{"formula": "cubic double perovskite Sr2MnMoO6", "sg": "Fm-3m", "experiment": "Sr2MnMoO6 (P21/c): ordered moment 4.17 μB (for Mn, 1.8 K, neutron powder diffraction)", "xc": "HSE06", "largest spin moment on one atom [μB]": 4.014}